formula, symmetry, case, experimental value, theory, remark, result
Ni₃In₂Se₂ shandite, -, (0001) in-plane biaxial strain of +1%, -, MACE-MPA-0 (machine-learned potential), -, cell volume per atom 17.9 Å³/atom
Ag₅PdSn₂, R3m, -, -, HSE06, -, cell volume per atom 18.5 Å³/atom
CeIr3B, Pm-3m, -0.8% biaxial strain in the (001) plane, -, r²SCAN, -, calculated E_g 0.00 eV
Cd₂Ga₂Sn₃, C2/c, "P1̄-ordered, unlike-pair fraction 75%", -, PET-OMAD-S (machine-learned potential), -, maximum zone-centre vibrational frequency of the computational cell 151.9 1/cm
Ba₄Ni, Pm3̄m, -, -, r²SCAN, -, cell volume per atom 50.8 Å³/atom
SiH₄, I4̄3m, -, -, r2SCAN+D3(BJ), doubtful: two programs disagree under rVV10, cell volume per atom 13.2 Å³/atom
SiGe, Pmma, -, -, LDA, -, Hill shear modulus 55.15 GPa; Hill-averaged Young's modulus 134.7 GPa; Hill-averaged Poisson ratio 0.221; empirically estimated Vickers hardness 8.328 GPa; longitudinal wave speed c_L in a polycrystal 6.253 km/s; aggregate shear-wave velocity V_S 3.743 km/s
Nb₃CrC₂N₂, P3m1, ferromagnetic order, -, r²SCAN, doubtful: it includes the strain energy of another functional's geometry, formation energy from the elements -0.73 eV atom⁻¹
Bi₃AlO, Pm3̄m, -, -, MACE-MPA-0 (machine-learned potential), -, Hill shear modulus 9.04 GPa; Hill-averaged Young's modulus 26.06 GPa; stiffness matrix element C11 99.48 GPa; stiffness matrix element C12 60.43 GPa; stiffness matrix element C44 5.09 GPa; Hill-averaged Poisson ratio 0.441
L12 Pt3In, Pm-3m, +1.6% uniaxial strain along [110], -, PET-OMAD-S (machine-learned potential), -, "energy relative to the unstrained structure 1.998 meV/atom; uniaxial stress (+ tensile, − compressive) 2.443 GPa"
Na2TlAsO4, I-42m, -, -, MS1, doubtful, harmonic mean of the directional hole effective masses 1.116 mₑ
Au₂Mo₂O₇, P1̄, with the lattice vectors of Ag₂Mo₂O₇, -, PBEsol, doubtful, calculated lowest direct band-gap energy E_dir 0.926 eV
InPt₅Pd₂, I4/mmm, -, -, LDA+SOC, -, density of states within about 0.2 eV of the Fermi energy 1.077 states/eV per atom
C₆H₁₁NO₅, P1, external pressure of 2 GPa, -, LDA, -, calculated lowest direct band-gap energy E_dir 4.561 eV
Mg6SnO8, Fm-3m, -, -, MACE-MPA-0 (machine-learned potential), without LO-TO splitting, maximum zone-center phonon frequency (no LO-TO splitting) 615 1/cm
HfTi3C3Si, R3m, "+1% uniaxial strain along [0001], other dimensions held", -, PET-OMAD-S (machine-learned potential), -, "energy relative to the unstrained structure 1.280 meV/atom; uniaxial stress (+ tensile, − compressive) 3.305 GPa"
Si3CO8, C2, -, -, vdW-DF2, -, formation energy from the elements -2.34 eV atom⁻¹
ScPt₃Ge, P4mm, -, -, MACE-MPA-0 (machine-learned potential), -, formation energy from the elements -0.81 eV atom⁻¹
Ga₄TeS₃, Pm, -, -, rev-vdW-DF2, -, electron band mass 0.18 mₑ
YAuGa, C2/m, -, -, HSE12s+SOC, -, density of states within about 0.2 eV of the Fermi energy 0.323 states/eV per atom
BaSr₂S₃, C2/c, -, -, r²SCAN, -, cell volume per atom 29.5 Å³/atom
Hf₂Mn₂Zn, Immm, -, -, SevenNet-l3i5 (machine-learned potential), doubtful: it relaxed to a cell whose proportions differ from the given one's by over 8%, B_0 170 GPa
W₃VSe₈, P6̄m2, (101̄0) in-plane biaxial strain of +1.6%, -, LDA, -, density of states within about 0.4 eV of the Fermi energy 0.239 states/eV per atom; spin polarization P close to the Fermi level -6.80 %; maximum local spin moment 0.719 μ_B
Ti₇Ni₆, R3̄m, -, -, PET-OMat-S (machine-learned potential), -, stiffness matrix element C44 49.80 GPa; Hill-averaged Poisson ratio 0.298; longitudinal wave speed c_L in a polycrystal 6.071 km/s; aggregate shear-wave velocity V_S 3.256 km/s; elastic Debye temperature θ_D 452.5 K
C₆H₁₄N₄O₄S₂, P1̄, external pressure of 0.5 GPa, "C6H14N4O4S2 (P-1) at ambient pressure: volume = 10.37 Å³/atom (100 K, diffraction)", rVV10, -, cell volume per atom 9.6 Å³/atom
Rh8Ag, I4/mmm, -, -, PBEsol, -, lowest ω_opt(Γ) (< 0 if imaginary) -91.98 1/cm
hexagonal Mn₃Sn, P6₃/mmc, external pressure of 2 GPa, -, MS2, -, net spin moment 2.66 μB per atom
Mg₆Pt₂Ag, P3̄m1, -, -, HSE06, -, cell volume per atom 17.8 Å³/atom
Au₃InSn₂, P6/mmm, -, -, MACE-MPA-0 (machine-learned potential), doubtful: it relaxed to a cell whose proportions differ from the given one's by over 8%, B_0 61 GPa
HfNbZn6, P4/mmm, -, -, PBEsol, -, cell volume per atom 15.1 Å³/atom
Cs₂H₂Te, C2/c, -, -, PBEsol, -, B_0 11 GPa
HfTiIr₄Zn₂, I4̄m2, (001) in-plane biaxial strain of -0.8%, -, r²SCAN, -, density of states within about 0.4 eV of the Fermi energy 0.374 states/eV per atom; energy relative to the unstrained structure 0.154 meV/atom; mean in-plane stress σ_∥ (positive = tensile) -0.216 GPa